Simulation summary

compound; space group; case; experiment; functional; result
α-Ga; -; biaxial ε∥ = -1%, (100) plane; unstrained Ga (Cmce): band gap = 0 eV (a metal, no gap); DFT-PBE; calculated band gap 0.00 eV
cubic GeTe; Fm-3m; -; a = 6.01 Å (rocksalt), density = 5.97 g/cm³ (NaCl type, solid at the melting point); DFT-PBEsol; "lattice constant a 5.901 Å; density 6.473 g/cm³; mean distance to the nearest neighbour 2.950 Å"
CaLa3As3S; P-6m2; -; -; DFT-r2SCAN; calculated band gap 0.86 eV
RuNiSnSi; Pmn21; biaxial ε∥ = +0.8%, (100) plane; -; DFT-PBE; "density of states within about 0.2 eV of the Fermi level 0.445 states/eV per atom; mean in-plane stress, positive in tension 0.969 GPa"
orthorhombic CoSb2; -; -1% [010] uniaxial strain; -; DFT-PBEsol; volume 19.5 Å³ per atom
Ba2AsVO6; P4/mmm; -; -; DFT-PBE; largest spin moment on one atom 0.143 μB
TiVP2; Imm2; biaxial ε∥ = +1.6%, (010) plane; -; DFT-PBE; net magnetic moment 0.10 μB per atom
Cu2Al3; Immm; -0.8% [100] uniaxial strain; -; DFT-PBEsol; "longest distance from Al to its first shell of neighbours 2.890 Å; mean transverse strain 0.331 %"
rock-salt AgCl; Fm-3m; -; static permittivity = 11.2 (298 K, at 1 MHz); DFT-r2SCAN; static dielectric constant 10.9
AuMg; P63/mmc; -; AuMg (Pm-3m): volume = 17.48 Å³/atom (diffraction); DFT-PBEsol; volume 20.5 Å³ per atom
wurtzite InSb; -; -; -; DFT-PBE; lowest optical phonon at the zone centre (negative if imaginary) 24.48 cm⁻¹
zinc-blende CdSe; F-43m; +1% biaxial strain in the (001) plane; unstrained CdSe (sphalerite, F-43m): band gap = 1.7 eV (300 K, direct); PBEsol0; calculated smallest direct gap 1.784 eV
Ni2PAs; P-6m2; -; -; DFT-PBEsol; lowest optical phonon at the zone centre (negative if imaginary) 111.3 cm⁻¹
Mg4SSeTe2; P-42m; biaxial ε∥ = -0.5%, (001) plane; -; DFT-PBEsol; strain normal to the (001) plane 0.735 %
Au3PdSn4; P2/m; -; -; DFT-PBE; "lattice constant a 5.699 Å; lattice constant b 4.318 Å; lattice constant c 7.473 Å; density 10.59 g/cm³; mean distance to the nearest neighbour 2.822 Å; β of the conventional cell 90.37 °"
Sn3Si7; Imm2; -; -; SevenNet-0 (machine-learned potential); lowest optical phonon at the zone centre (negative if imaginary) 64.09 cm⁻¹